Within DFT (PBEsol), I substituting for Te (6-fold site) in a sheet of GeSc2Te4 (1 in 16) is found to have a work function of 4.6 eV.

A film, in (001) orientation, of magnesium oxide (MgO) (~10 Å thick, outermost Mg replaced by Ni) was studied in WC, where its work function equals 4.5 eV.

a GaAl7(11-20) slab (R-3m, rhombohedral) (4.1 Å thick film) was studied in WC, where its work function equals 4.0 eV.

Within DFT (PBE), a delta-Pd2Al3(0001) slab (5.2 Å thick film) is found to have a work function of 4.4 eV.

Within DFT (PBEsol), a Pt2Al3(10-10) slab (P-3m1, trigonal) (3.6 Å thick film) is found to have a work function of 4.6 eV.

The (11-20) surface of CuZnSe2 (R3m) (7.8 Å film) was studied in PW91, where its work function equals 5.6 eV.

The (11-20) surface of Cd2NF (R-3m) (6.9 Å film) was studied in DFT (PBEsol), where its work function equals 4.6 eV.

Within DFT (PBEsol), a Pt4GeSi(010) slab (C2/m, monoclinic) (8.0 Å thick film) is found to have a work function of 5.0 eV.

The (0001) surface of hcp Ag (P63/mmc) (7.1 Å film) was studied in DFT (r2SCAN) (remark: doubtful: the k-mesh, or the interpolation on it, may be too coarse), where its work function equals 4.4 eV. In experiments on Ag (Fm-3m), the work function is 4.26 eV (pure bulk).

Within DFT (PBEsol), a CrB-type nickel monoboride(001) slab (7.5 Å thick film) is found to have a work function of 5.3 eV.

a HfNi3(0001) slab (R-3m, rhombohedral) (12.7 Å thick film) was studied in DFT (PBEsol), where its work function equals 4.7 eV.

Within DFT (PBEsol), the (100) surface of Ti2GeSi3 (C2) (8.4 Å film) is found to have a work function of 4.3 eV.

Within rev-vdW-DF2, the (110) surface of HfZr2N3 (I4/mmm) (6.9 Å film) is found to have a work function of 2.6 eV.

Within DFT (r2SCAN), a Co6MoSi6(10-11) slab (P6/mmm, hexagonal) (7.3 Å thick film) is found to have a work function of 5.0 eV.

Within DFT (PBEsol), a Cd4S3Te(11-20) slab (R-3m, rhombohedral) (9.7 Å thick film) is found to have a work function of 4.9 eV.

Within DFT (LDA), a Ta3Ge4Si2(001) slab (C2, monoclinic) (13.4 Å thick film) is found to have a work function of 4.6 eV.

Within DFT (r2SCAN), an orthorhombic nickel monosilicide(001) slab (Pnma, orthorhombic) (11.2 Å thick film) is found to have a work function of 4.5 eV. Experimentally, NiSi (Pnma) has a work function of 4.82 eV.

a NiAs-type chromium antimonide(11-20) slab (6.0 Å thick film) was studied in DFT (LDA), where its work function equals 4.5 eV.

Within DFT (PBEsol), a rock-salt titanium carbide(001) slab (Fm-3m, cubic) (10.7 Å thick film) is found to have a work function of 4.7 eV. Experiment gives it a work function of 3.8 eV ((001) face, experiment quoted from Oshima et al.).

Within DFT (LDA), a MgCuO2(001) slab (I41/amd, tetragonal) (4.5 Å thick film) is found to have a work function of 5.1 eV.

A two-dimensional (2D) nanosheet of YCI (C2/m, monoclinic) (number of layers: 2) was studied in DFT (PBE), where its work function equals 4.3 eV.

Within DFT (LDA), a TiTaAl4(010) slab (Amm2, orthorhombic) (5.9 Å thick film) is found to have a work function of 4.5 eV.

a ScCd3(0001) slab (P63/mmc, hexagonal) (7.2 Å thick film) was studied in DFT (PBEsol) (remark: doubtful), where its work function equals 4.1 eV.

a PtNi3Al4(110) slab (P4/mmm, tetragonal) (4.1 Å thick film) was studied in DFT (LDA), where its work function equals 4.9 eV.